Within B1WC, Pt2AgSe3 (P-3m1, no. 164) is found to have a volume per atom of 20.0 Å³ per atom.
SnBi2PbO6 (R3, no. 146) was studied in MACE-MPA-0+D3(BJ) (machine-learned potential), where its volume per atom equals 16.0 Å³ per atom.
Within MACE-MPA-0 (machine-learned potential), TiAl (Pmma, no. 51) is found to have a volume per atom of 16.4 Å³ per atom.
Au8In (I4/mmm, no. 139) was studied in HISS, where its volume per atom equals 17.8 Å³ per atom.
ScAgSe2 (P-3m1) was studied in MACE-MPA-0 (machine-learned potential), where its volume per atom equals 22.1 Å³ per atom.
Within r2SCAN+D3(BJ), Sc4ZrRh5 (P4/mmm, no. 123) is found to have a volume per atom of 16.5 Å³ per atom.
Ag2Pd3 (Fmmm, no. 69) was studied in EAM (force field), where its volume per atom equals 15.5 Å³ per atom.
Within SCAN+rVV10, NbSn2PtTe4Se4 (P2/m, no. 10) is found to have a volume per atom of 27.4 Å³ per atom.
Within PET-MAD-S 1.6 (machine-learned potential), ZrRhIn (Amm2, no. 38) is found to have a volume per atom of 18.7 Å³ per atom.
Within DFT (PBEsol), CoInAgCu2 (Cmcm, no. 63) is found to have a volume per atom of 14.2 Å³ per atom.
As measured, Ti (P63/mmc) has a volume of 17.66 Å³/atom (diffraction). Within PET-OMat-S (machine-learned potential), Ti (P6/mmm, no. 191) is found to have a volume per atom of 17.1 Å³ per atom.
Within DFT (PBEsol), Mn2Ga2Si (P-3m1) is found to have a volume per atom of 13.8 Å³ per atom.
Within r2SCAN meta-GGA, Mg6Ir2Rh (P-3m1, no. 164) is found to have a volume per atom of 16.3 Å³ per atom.
PtAu5Cu6 (Immm, no. 71) was studied in PET-OMat-S (machine-learned potential), where its volume per atom equals 14.7 Å³ per atom.
Within r2SCAN meta-GGA, SrCuRhSb2 (P4/nmm, no. 129) is found to have a volume per atom of 22.4 Å³ per atom.
Experimentally, CsAuSe3 (C2/c) has a volume of 31.67 Å³/atom (diffraction). CsAuSe3 (C2/c, no. 15) was studied in PET-OMat-S+D3(BJ) (machine-learned potential), where its volume per atom equals 30.6 Å³ per atom.
Within PET-OMat-S (machine-learned potential), TaNiP (Pnma, no. 62) is found to have a volume per atom of 13.0 Å³ per atom.
Within r2SCAN meta-GGA, Cs2AgCoI4Cl2 (C2/m, no. 12) is found to have a volume per atom of 36.6 Å³ per atom.
Lu4Te2SeS (P2/m, no. 10) was studied in SOGGA, where its volume per atom equals 22.9 Å³ per atom.
Ti2Mo5 (R-3m, no. 166) was studied in PET-MAD-S 1.6 (machine-learned potential), where its volume per atom equals 15.8 Å³ per atom.
Ag4Zn2Ga5 (C2/m) was studied in PET-OMAD-S (machine-learned potential), where its volume per atom equals 16.2 Å³ per atom.
ordered Mg0.25Cd0.75Te (P-43m, no. 215) was studied in SCAN, where its volume per atom equals 34.3 Å³ per atom.
YCoAl2 (Cmcm) was studied in MACE-MPA-0 (machine-learned potential), where its volume per atom equals 17.7 Å³ per atom.
Measurements on NdTe2 (P4/nmm) find a volume of 29.30 Å³/atom (diffraction). Within MACE-MPA-0 (machine-learned potential), NdTe2 (P4/nmm, no. 129) is found to have a volume per atom of 30.7 Å³ per atom.